First-principles data

Formula, Symmetry, Case, experiment, Functional, Remark, Theoretical smallest valence-to-conduction band gap at the same k-point [eV]
skippenite (Bi2Se2Te), R-3m, "sheet, 1 layer", "bulk Bi2Se2Te (alloy, R-3m): band gap 0.25 eV (ARPES at 10-80 K)", r2SCAN+D3(BJ), -, 1.739
cubic CsO4Cl, F-43m, "(110) surface, 11.4 Å film", -, PBE+D3(BJ), "doubtful: the cells may differ in a second way, such as a distortion that only some of them made, so their differences needn't come from the stated change", 4.930
aluminium nitride (AlN), "F-43m, no. 216", -, "AlN (F-43m): smallest direct gap 5.93 eV (film, spectroscopic ellipsometry)", HSE, -, 5.288
rock-salt ZnO, Fm-3m, "(110) surface, 15.1 Å film", bulk ZnO (P63mc): band gap 3.2 eV (300 K), HSE, -, 1.713
wurtzite indium(III) arsenide(10-10) slab, "P63mc, no. 186", 15.1 Å film, "InAs (wurtzite, P63mc): band gap 0.48 eV (nanostructure, 10 K, polarized photocurrent spectroscopy)", RPBE, -, 0.470
MoSeTe, "R3m, no. 160", -, -, GGA-PBEsol, -, 1.379
zinc-blende aluminium arsenide(1 1 0) slab, "F-43m, no. 216", 12.2 Å film, "bulk AlAs (zinc blende, F-43m): smallest direct gap 2.9 eV (photoresponse of surface barrier contact)", PBEsol+D3(BJ), -, 1.589
Bi2Sb4Se2Te7, "Cm, no. 8", "2D form, 1 layer", -, PBE+D3, -, 0.913
antifluorite dipotassium sulfide(1 1 1) slab, -, 12.9 Å film, -, HSEsol, -, 3.025
Al4InP3As2(0 1 0) slab, "Cm, no. 8", 6.0 Å film, -, GGA-PBE, -, 0.687
CdBaSbF(1 0 0) slab, "P4/nmm, no. 129", 4.6 Å film, -, HSE06@PBE, -, 1.198
ReSTe, F-43m, -, -, HSE, -, 1.174
AlScLuN3(0 1 0) slab, "Imm2, no. 44", 9.0 Å film, -, DFT-LDA, -, 0.383
Al2CS(11-20) slab, "R3m, no. 160", 10.4 Å film, -, GGA-PBE, -, 0.966
B3SbAs2(0 1 0) slab, "Imm2, no. 44", 20.9 Å film, -, HSEsol, -, 1.736
B3 aluminium phosphide(1 1 0) slab, -, 7.8 Å film, "bulk AlP (zincblende, F-43m): smallest direct gap 3.62 eV (298 K)", PW91, -, 1.802
Al6As5P(0 1 0) slab, "Cm, no. 8", 6.0 Å film, -, PBE+D3, -, 0.433
Sb2AsClBr2, Pmn21, "sheet, 1 layer", -, PBE+D3(BJ), doubtful: the cell's symmetry or starting geometry may have kept it from a lower structure, 0.352
Pt2HfSSe5, "Cm, no. 8", "2D form, 2 layers", -, HSE06@PBE, "doubtful: the cells may differ in a second way, such as a distortion that only some of them made, so their differences needn't come from the stated change", 1.398
ScInN2, P4/mmm, "(110) surface, 4.6 Å film", -, GGA-PBE, doubtful: the gap is so narrow that the bands may be crossed or inverted, 0.460
CsCl-type rubidium chloride(1 1 0) slab, -, 13.7 Å film, "bulk RbCl (NaCl structure, Fm-3m): band gap 8.5 eV", HSE06@PBE, -, 5.558
CdPbS2(11-20) slab, "R-3m, no. 166", 8.0 Å film, -, HSE06@PBE, -, 2.382
B1 strontium sulphide(1 1 0) slab, -, 12.8 Å film, "bulk SrS (NaCl type, Fm-3m): smallest direct gap 4.83 eV (single crystal, 2 K, direct gap at X point)", RPBE, -, 2.221
BiSb3SeTe5, "Cm, no. 8", "2D form, 2 layers", -, HSE06@PBE, -, 0.619
WSeTe, P63mc, "sheet, 3 layers", -, DFT-LDA, -, 0.391
Ge2PBr, "Pmn21, no. 31", -, -, rev-vdW-DF2, -, 1.167
α-AgGaO2, R-3m, -, "AgGaO2 (β, cristobalite structure, Pna21): band gap 2.18 eV", DFT-LDA, -, 1.905
rock-salt yttrium mononitride(0 0 1) slab, "Fm-3m, no. 225", 22.1 Å film, "bulk YN (Fm-3m): smallest direct gap 1.45 eV (powder, optical absorption edge)", HSE06@PBE, -, 1.305
SiGe2N4, P21/m, -, -, MS2, -, 3.099
GeSiO4, Cmmm, "(010) surface, 15.3 Å film", -, HSE06@PBE, -, 4.067
In2SeS, R3m, "sheet, 1 layer", -, PBE0@PBE, -, 3.228
GaAlBAs3, P3m1, "(11-20) surface, 3.8 Å film", -, r²SCAN, -, 1.950